Computed values

With BLYP, we obtain for rock-salt CrN (space group Fm-3m) a B0 of 228 GPa. Measurements on CrN (Fm-3m) find a bulk modulus of 257 GPa (powder, 300 K, synchrotron X-ray diffraction in a large-volume press).
Calculations on brucite Mg(OH)₂ (space group P3̄m1) with revPBE+D3 yield an ω_max(Γ) with LO-TO splitting of 3767 cm^-1.